| compound | symmetry | system | method | remark | result | measured |
|---|---|---|---|---|---|---|
| FeIr2Rh | I-4m2, no. 119 | at 4 GPa | LDA (VWN) | - | net magnetization 0.64 μB per atom | - |
| Hg4SSeTe2 | P-42m, no. 111 | - | Stillinger-Weber (force field) | - | atomic volume 30.0 A^3/atom | - |
| Fe2Rh6AlGa3 | I4mm, no. 107 | - | PET-OMat-S (machine-learned potential) | - | compression modulus 181 GPa | - |
| Na2AgPO4 | I-42m, no. 121 | - | PBEsol | - | ΘD (elastic) 332.9 K | - |
| MgCd2Hg2O5 | P1, no. 1 | - | HSE06 | - | hole effective mass (harmonic mean over directions) 0.520 m0 | - |
| SnGe | C2/m | at 6 GPa | HSEsol | - | calculated minimum vertical band gap 0.625 eV | - |
| CsMgAgS2 | Cmme, no. 67 | -1.5% biaxial strain in the (010) plane | PET-OMAD-S+D3(BJ) (machine-learned potential) | without LO-TO splitting | top zone-centre optical mode 411 cm^-1 | - |
| Cs2CuAuBr6 | I4/mmm, no. 139 | on the lattice of Cs2CuAuI6 | HSE06 | - | calculated minimum vertical band gap 1.845 eV | - |
| SrAgF4 | I4/mcm, no. 140 | - | PET-MAD-S 1.6 (machine-learned potential) | - | compression modulus 66 GPa | - |
| orthorhombic tridymite (SiO2) | C2221, no. 20 | +0.5% biaxial strain in the (001) plane | PBEsol | - | calculated minimum vertical band gap 5.602 eV | unstrained SiO2 (P42/mnm): optical gap = 8.75 eV (single crystal, 290 K, optical absorption threshold) |
| MgCdZn2S4 | Cm | - | HSE06 | - | calculated energy gap 3.04 eV | - |
| LaPdSn | P-62m | +1.5% uniaxial strain along [11-20] | TM | - | density of states within about 0.2 eV of the Fermi energy 0.300 states/eV per atom | - |